orthorhombic SrAuZn (Imma, #74), on the lattice of SrRhZn
functional: HISS+SOC
calculated band gap: 0.00 eV

tetragonal ordered YSc₀.₅In₀.₅N₂ (P4/mmm, #123), +1.5% biaxial strain in the (001) plane
functional: r²SCAN
strain normal to the (001) plane: -0.859 %

tetragonal ordered Si₀.₅Ge₀.₂₅Sn₀.₂₅ (P4̄m2, #115)
functional: PBEsol
shear modulus (Hill average): 45.18 GPa
Young's modulus (Hill average): 111.3 GPa
elastic constant C11: 134.6 GPa
elastic constant C12: 24.82 GPa
elastic constant C13: 47.34 GPa
elastic constant C33: 115.3 GPa

LiNbPtZn (F-43m)
functional: PBEsol
remark: doubtful
mean electronic relative permittivity: 27.25
long-wavelength refractive index (mean over directions): 5.220

orthorhombic YSO (Cmce, #64)
functional: LDA
remark: doubtful: it includes the strain energy of another functional's geometry
energy of formation: -2.97 eV/atom

trigonal Zn₆S₃Se₂Te (P3m1, #156)
functional: PBEsol
energy of formation: -0.66 eV/atom

rhombohedral ordered Sn₀.₁₂₅Si₀.₈₇₅ (R3m, #160), -2% biaxial strain in the (0001) plane
functional: GFN1-xTB (tight binding)
volume: 22.4 Å³/atom

InGa3Al2N6 (Pmm2)
functional: r²SCAN+D4+SOC
remark: doubtful: it includes the strain energy of another functional's geometry
energy of formation: -0.90 eV/atom

orthorhombic Ta₂TiWSi₄ (Pmm2, #25)
functional: HISS
volume: 15.0 Å³/atom

tetragonal ordered In₀.₂Ga₀.₄Al₀.₄As (I4̄m2, #119)
functional: HSE06
lattice constant a: 4.076 Å
lattice constant c: 28.87 Å
density: 4.727 g/cm³
mean distance to the nearest neighbour: 2.483 Å

orthorhombic barium disulfide (BaS₂) (Immm, #71), +3.6% biaxial strain in the (010) plane
functional: GAM
lowest optical phonon at the zone centre (negative if imaginary): 89.02 cm⁻¹

tetragonal Sc₃RuPt₂ (P4/mmm, #123)
functional: HSE06
density of states within about 0.2 eV of the Fermi level: 0.283 states/eV per atom

β-mercury sulfide (F4̄3m, #216)
functional: PBEsol0
calculated smallest direct gap: 0.504 eV
measured: HgS (F-43m): optical gap 0.54 eV (film, absorption edge from transmission and reflection)

2Ha-tantalum diselenide, +1.6% uniaxial strain along [1-100]
functional: r²SCAN+D3(BJ)
lowest optical phonon at the zone centre (negative if imaginary): 16.78 cm⁻¹

D019 Ti₃In
functional: mBEEF
volume: 17.7 Å³/atom

zinc-blende cadmium selenide (F4̄3m, #216), -1.5% uniaxial strain along [110]
functional: optB86b-vdW
volume: 28.9 Å³/atom
measured: unstrained CdSe (P63mc): volume 28.05 Å³/atom (diffraction)

tetragonal LaHgSi (I4₁md, #109)
functional: rMS-RPBEl
volume: 24.8 Å³/atom

trigonal ordered Hf₀.₅Ti₀.₅S₂ (P3̄m1, #164), +3.6% biaxial strain in the (0001) plane
functional: PBEsol on HSE06 bands + spin-orbit coupling
remark: doubtful
hole mobility at 300 K (in the strained plane, on average): 12.88 cm²/(V s)

trigonal AgLi₂LaP₂ (P3̄m1, #164), -3% uniaxial strain along [0001]
functional: r²SCAN+SOC
energy relative to the unstrained cell: 6.332 meV/atom
uniaxial stress, positive in tension: -3.733 GPa

rhombohedral Cu₃TaS₃Se (R3m, #160)
functional: GW (G₀W₀@r²SCAN)
calculated band gap: 2.70 eV

tetragonal InAl₂P₂As (I4̄m2, #119), on the lattice of GaAl2P2As
functional: r²SCAN+D3(BJ)
calculated smallest direct gap: 2.041 eV

Ni2InSb (P-6m2)
functional: HSE06
calculated band gap: 0.00 eV

rhombohedral Be₂Zn₃Se₄Te (R3m, #160)
functional: HLE17
hole mass (harmonic mean over directions): 0.460 m_e

Ag2CuAsTe4 (I-4), +2% biaxial strain in the (110) plane
functional: TM
density of states within about 0.2 eV of the Fermi level: 0.295 states/eV per atom

trigonal ordered Ba₀.₅Sr₀.₅PdGa (P3̄m1, #164)
functional: r²SCAN+SOC
density of states within about 0.2 eV of the Fermi level: 0.638 states/eV per atom

rhombohedral ordered W₀.₅Mo₀.₅O₂ (R3m, #160)
functional: vdW-DF-C09
lowest optical phonon at the zone centre (negative if imaginary): 36.10 cm⁻¹

monoclinic zirconium tritelluride (ZrTe₃) (P2₁/m, #11)
functional: r²SCAN
remark: doubtful: it includes the strain energy of another functional's geometry
energy of formation: -0.82 eV/atom

tetragonal BaLaCoSe₄ (I4mm, #107)
functional: PBEsol
volume: 24.5 Å³/atom

double perovskite Cs₂NaLuBr₆
functional: PBEsol
volume: 34.6 Å³/atom

hexagonal magnesium diboride
functional: r²SCAN
density of states within about 0.4 eV of the Fermi level: 0.213 states/eV per atom
Drude plasma energy (mean over directions): 7.088 eV
Drude plasma energy (in the basal plane): 7.255 eV
Drude plasma energy (along c): 6.742 eV
resistivity times mean free path, ρλ (mean over directions): 9.313 10⁻¹⁶ Ω m²
resistivity times mean free path, ρλ (in the basal plane): 8.634 10⁻¹⁶ Ω m²
measured: plasma energy 6.3 eV (in the basal plane, 295 K, ellipsometry and reflectivity), plasma energy 6.3 eV (roughly, along c, from the spectral weight below 1.7 eV, at room temperature, by ellipsometry and reflectivity, on a single crystal)

trigonal MgPb₂Se₃ (P3̄m1, #164), +1.2% biaxial strain in the (0001) plane
functional: LDA
volume: 25.2 Å³/atom

monoclinic ordered Ca₂PI₀.₅Br₀.₅ (P2/m, #10)
functional: r²SCAN
calculated smallest direct gap: 1.930 eV